SrCdB2O5 (C2/c): theory against experiment

### Volume
| source | value | notes |
|---|---|---|
| lab | 11.88 Å³/atom | 296 K, diffraction |
| r²SCANh | 11.81 Å³/atom | calculated |
| PBE0 | 11.98 Å³/atom | calculated |
| r2SCAN meta-GGA | 11.87 Å³/atom | calculated |